First-principles data

Crystal	Symmetry	System	Theory	Remark	Atomic volume [Å^3/atom]	expt.
C	Fd3̄m, cubic	-	PET-OMat-S (machine-learned potential)	-	6	volume = 5.67 Å³/atom (303 K, diffraction)
ScSiIO₆	P312, trigonal	-	PBEsol	-	11	-
Ca₃AlN₃	Cmcm, orthorhombic	-	SevenNet-l3i5 (machine-learned potential)	-	16	-
NaBa₂O₆Cl	Fm3̄m, cubic	-	rSCAN	-	13	-
MgZnSe₂	R3m, rhombohedral	+0.8% (101̄0) biaxial strain	HSE06	-	25	-
cubic perovskite PbSnO3	Pm-3m	-	r2SCAN	-	14	PbSnO3 (Fd-3m): volume = 15.39 Å³/atom (diffraction)
Mo₂NbSnS₈	Amm2, orthorhombic	-	rVV10	-	20	-
Mo6SnPb	P4/mmm	-	PET-MAD-S 1.6 (machine-learned potential)	-	17	-
Ti₃VCo₄	P4/mmm, tetragonal	-	PBEsol	-	12	-
Sc₂GaAlN₄	I4̄, tetragonal	uniaxial strain ε = -1.5% along [110]	MACE-MPA-0 (machine-learned potential)	-	13	-
Ag3AuCd2O8	P-1	-	PBEsol	-	12	-
EuAgGa₃	I4mm, tetragonal	-	PBEsol	not the ground state	20	-
FeNi	R3̄m, rhombohedral	-	SevenNet-l3i5 (machine-learned potential)	-	11	FeNi (P4/mmm): volume = 11.49 Å³/atom (diffraction)
Cs₃Rb₃Bi₂	P3m1, trigonal	-	HSE06	-	56	-
IrRhNi2Al4	R-3m	-	HISS+SOC	-	13	-
YSc₂AlN₄	C2/m, monoclinic	+1% (010) biaxial strain	r2SCAN	-	12	-
HRhS2	Pmn21	+0.8% biaxial strain in the (010) plane	r2SCAN+D3(BJ)	-	16	-
PdSnTeSe₃	P2₁, monoclinic	uniaxial strain ε = -2% along [010]	PET-MAD-S 1.6 (machine-learned potential)	-	27	-
G-phase MnAl₁₂	-	at p = 20 GPa	OFR2	-	13	-
FeNi₂B	Pnma, orthorhombic	-	PET-OMat-S (machine-learned potential)	-	10	-
C₁₃H₉BrN₂O₂S	P2₁/c, monoclinic	-	rVV10	-	11	volume = 11.37 Å³/atom (294 K, diffraction)
GaSc₃N₃As	P3m1, trigonal	-	PBEsol	-	16	-
In₄As₃Sb	P4̄m2, tetragonal	-	PBEsol	-	30	-
NaLa₂TlTe₄	P2/m, monoclinic	-	HSE06	-	37	-
CoNi₂Ga	P4/mmm, tetragonal	-	MS-B86bl	-	11	-
eta-AuSn₄	Ccce, orthorhombic	-	MS-PBEl	-	25	AuSn4 (Aea2): volume = 24.84 Å³/atom (diffraction)
MgZr₆Al	Cmmm, orthorhombic	P4/mmm configuration	EAM (force field)	-	22	-
CsK2Ag3C6	C2/m	-	MACE-MPA-0 (machine-learned potential)	-	27	-
Al₄W₅	P3̄m1, trigonal	-	MS-B86bl	-	15	-
Ti₂CrN₃	I4/mmm, tetragonal	-1.5% (001) biaxial strain	LDA	-	9	-
LT-TiPtGe	-	+1.2% (110) biaxial strain	PET-OMat-S (machine-learned potential)	-	18	-
Y₂Sc₂O	P4/mmm, tetragonal	at p = 2 GPa	rev-vdW-DF2	-	21	-